Crystal & Symmetry & System & Functional & Remark & Result & measured \\
\hline
HfZrMoN3 & I4mm & - & MACE-MPA-0 (machine-learned potential) & - & incompressibility 289 GPa & - \\
scandium(III) selenide & No. 166 & - & MACE-MPA-0+D3(BJ) (machine-learned potential) & without LO-TO splitting & highest optical phonon frequency at Γ 289 cm⁻¹ & - \\
ordered Ge$_{0.5}$Si$_{0.5}$O$_{2}$ & No. 5 & [001] axis strained uniaxially by +1.5% & GGA-PBEsol & doubtful & m$_{h}$* (harmonic average over directions) 3.355 mₑ & - \\
cesium lead bromide & No. 62 & - & PW91 & - & ΔE$_{f}$ -1.60 eV/atom & - \\
ordered Si$_{0.5}$Sn$_{0.5}$ & No. 160 & - & LDA & - & D(E) averaged from about 0.2 eV below to about 0.2 eV above E$_{F}$ 0.102 states/eV per atom & - \\
ordered Hf$_{0.5}$Zr$_{0.5}$GeO$_{4}$ & No. 25 & same cell size and shape as HfZrTi$_{2}$O$_{8}$ & GGA-PBEsol & - & avg. NN distance r$_{NN}$ 1.965 angstrom; mean bond length between the Ge site and its 4 nearest neighbours 1.934 angstrom & - \\
Pt2AlCu9 & P4/mmm & - & PW91 & - & V/N 12.7 Å³ per atom & - \\
calcium hexaboride & No. 221 & - & GGA-PBEsol & - & mass density 2.476 g cm⁻³; avg. NN distance r$_{NN}$ 1.860 angstrom; lattice constant a 4.129 angstrom; mean bond length between the Ca site and its 24 nearest neighbours 3.036 angstrom & density 2.49 g/cm³ (cubic), a = 4.144 Å (CaB6 type) \\
ZrTaNbN$_{3}$ & No. 44 & [100] axis strained uniaxially by -0.5% & rev-vdW-DF2 & - & theoretical VBM–CBM gap 0.00 eV & - \\
ordered Cd$_{0.5}$Zn$_{0.5}$Se & No. 156 & - & HSE06@PBE & - & theoretical minimum direct band gap 1.447 eV & Cd0.5Zn0.5Se (alloy, F-43m): band gap 2.1 eV (experimental value quoted from Adachi's 2009 compilation) \\
ordered In$_{0.4}$Ga$_{0.6}$As & No. 119 & [110] axis strained uniaxially by +2.25% & GGA-PBEsol & - & V/N 25.0 Å³ per atom & - \\
MgCdTe2 & P4/mmm & - & r²SCAN & - & V/N 27.4 Å³ per atom & - \\